Calculated properties

| compound | symmetry | functional | remark | mean atomic volume [A^3/atom] | observed |
|---|---|---|---|---|---|
| EuFe2Si2 | I4/mmm | DFT (r2SCAN) | doubtful: it relaxed to a cell whose proportions differ from the given one's by over 8% | 16 | - |
| Ta3Mo3Si8 | Amm2 | DFT (PBEsol) | - | 14 | - |
| KAu2AsSe4 | I222 | DFT (PBEsol) | doubtful: two programs disagree under PBEsol | 28 | - |
| CuVO3 | Im-3 | DFT (r2SCAN) | - | 9 | - |
| TaPt2Si3 | Pmc2_1 | MACE-MPA-0 (machine-learned potential) | - | 15 | - |
| TaPd3 | P2_1/m | EAM (force field) | - | 16 | TaPd3 (I4/mmm): volume 15.01 Å³/atom (diffraction) |
| Ni2AuCuPb4 | P2/m | DFT (r2SCAN) | - | 21 | - |
| ScCuAlIn | Pmmm | hybrid DFT (HSE06) | - | 18 | - |